DFT results

Crystal & Space group & Case & Theory & Remark & Result & experiment \\
\hline
ordered Ta$_{0.5}$Nb$_{0.5}$N & Pmm2 & - & DFT-LDA & - & cell volume per atom 10 Å3/atom & - \\
LuScSi$_{2}$O$_{7}$ & C2 & - & DFT (PBEsol) & without LO-TO splitting & top zone-centre optical mode 1097 1/cm & - \\
Ca$_{5}$Ga$_{2}$As$_{6}$ & Pbam & - & DFT (PBEsol) & doubtful: it includes the strain energy of another functional's geometry & formation energy -1.0 eV per atom & - \\
Mg2ZnO3 & I4/mmm & +1.5% biaxial strain in the (001) plane & SevenNet-0 (machine-learned potential) & - & E(ε) − E(0) 3.373 meV/atom; average in-plane stress (tensile positive) 3.580 GPa & - \\
MnFe & P4/mmm & - & r2SCAN meta-GGA & doubtful & cell volume per atom 10 Å3/atom & - \\
TiO$_{2}$ & P3$_{2}$21 & - & DFT-LDA & - & energy difference ΔE with respect to the P3121 phase 0.02 meV/atom & - \\
WTa$_{3}$Se$_{2}$Te$_{6}$ & P3m1 & - & DFT-LDA & doubtful & DOS within ~0.4 eV of E$_{F}$ 0.617 states/eV per atom & - \\
FePdCo$_{2}$ & I4/mmm & - & DFT-LDA & - & theoretical band-gap energy 0.0 eV & - \\
SrRuO$_{3}$ & I4/mcm & +2.4% uniaxial strain along [100], other dimensions held & AM05 & - & magnetic moment 0.3 Bohr magnetons per atom & unstrained SrRuO3 (orthorhombic perovskite, Pnma): saturation moment per atom = 0.32 μB (single crystal, magnetization) \\
ordered W$_{0.5}$Mo$_{0.5}$STe & P$\bar{6}$m2 & at 4 GPa & HSE06 hybrid DFT & doubtful: the step to a band edge, which was taken from another method's bands, may not hold here & theoretical band-gap energy 0.3 eV & - \\
Co$_{4}$NiSi$_{10}$ & Immm & at 4 GPa & r2SCAN meta-GGA & - & lattice constant a 3.737 angstrom; b-axis length 5.281 angstrom; unit-cell edge length c 18.70 angstrom; crystal density 5.176 g/cm^3; avg. NN distance r$_{NN}$ 2.276 angstrom; shortest Si nearest-neighbour distance 2.267 angstrom & - \\
SiGe & Pmma & at 3 GPa & GFN1-xTB (tight binding) & - & minimum optical phonon frequency ω$_{min}$ at the Γ point (imaginary modes negative) 66.04 1/cm & - \\
Mg3Cd3Zn2S8 & C2/m & at 4.5 GPa & DFT (PBE) & - & first-shell Zn bond distance (max.) 2.567 angstrom; change in cell volume -5.146 % & - \\
ZrCr$_{2}$MoN$_{4}$ & P3m1 & P3m1 order with 6% unlike pairs & DFT (PBEsol) & doubtful: the run may have ended in a false, metastable or unconverged electronic or spin state & cell volume per atom 9 Å3/atom & - \\
ordered In$_{0.5}$Al$_{0.5}$P$_{0.5}$As$_{0.5}$ & R3m & +1% biaxial strain in the (10-10) plane & DFT (PBEsol) & - & (10$\bar{1}$0) out-of-plane strain -0.729 % & - \\
Al$_{2}$NbSbO$_{8}$ & Cm & - & optB88-vdW & doubtful: it includes the strain energy of another functional's geometry & formation energy -2.6 eV per atom & - \\
Sn3MgO4 & P4mm & - & PBE0@PBE & - & theoretical minimum direct band gap 3.122 eV & - \\
EuNb2O6 & P4/mmm & -1% uniaxial strain along [001] & DFT (PBEsol) & - & cell volume per atom 13 Å3/atom & - \\
CuH$_{2}$AsO$_{4}$ & Pna2$_{1}$ & -1.5% uniaxial strain along [010] & DFT (PBE) & doubtful: the gap is so narrow that the bands may be inverted & effective mass of electrons 0.52 m₀ & - \\
PtZnSi & P$\bar{6}$2m & at 3 GPa & DFT (PBEsol) & - & cell volume per atom 14 Å3/atom & - \\
Ta$_{2}$N$_{2}$PCl & Pc & +1% biaxial strain in the (010) plane & PET-MAD-S 1.6 (machine-learned potential) & - & cell volume per atom 14 Å3/atom & - \\
MgCdIn4Se8 & F-43m & - & rSCAN & - & theoretical band-gap energy 1.0 eV & - \\
MgGeO3 & R-3 & on the lattice of MgTiO3 & DFT (PBE) & - & effective mass of electrons 0.31 m₀ & - \\
ordered WGe$_{0.25}$Si$_{1.75}$ & Pm & -1.6% biaxial strain in the (001) plane & DFT (PBE) & - & cell volume per atom 14 Å3/atom & - \\
MoSeTe & P-6m2 & - & DFT-LDA & doubtful & effective mass of electrons 0.46 m₀ & - \\
B2 TiAu & Pm-3m & - & WC & - & cell volume per atom 17 Å3/atom & volume = 17.23 Å³/atom (diffraction) \\
Mo & Im$\bar{3}$m & - & DFT (PBE) & - & crystal density 10.09 g/cm^3; avg. NN distance r$_{NN}$ 2.738 angstrom; lattice constant a 3.161 angstrom; mean Mo-site bond distance (CN = 8) 2.738 angstrom & density = 10.22 g/cm³ (at STP), a = 3.14 Å \\
NbCu & R$\bar{3}$m & - & SCAN & doubtful: it includes the strain energy of another functional's geometry & formation energy 0.3 eV per atom & - \\
ordered Sn$_{0.5}$Ge$_{0.5}$AlO$_{3}$ & R3 & -1.2% biaxial strain in the (0001) plane & PBE0@PBE & - & theoretical band-gap energy 3.2 eV & - \\
ZnSiN$_{2}$ & P$\bar{6}$m2 & - & DFT-LDA & - & density of states at the Fermi energy 0.254 states/eV per atom; mean Fermi velocity ⟨v$_{F}$⟩ 5.520 10⁵ m/s & - \\
ScPO$_{4}$ & I$\bar{4}$ & - & DFT (PBE) & - & crystal density 1.753 g/cm^3; avg. NN distance r$_{NN}$ 1.612 angstrom; lattice constant a 5.722 angstrom; unit-cell edge length c 8.098 angstrom; mean Sc-site bond distance (CN = 4) 1.964 angstrom & ScPO4 (pretulite, I41/amd): density = 3.71 g/cm³ (calculated from X-ray cell) \\
wurtzite CdTe & P63mc & +1% biaxial strain in the (0001) plane, other dimensions held & SevenNet-0 (machine-learned potential) & - & E(ε) − E(0) 1.736 meV/atom; average in-plane stress (tensile positive) 0.748 GPa & - \\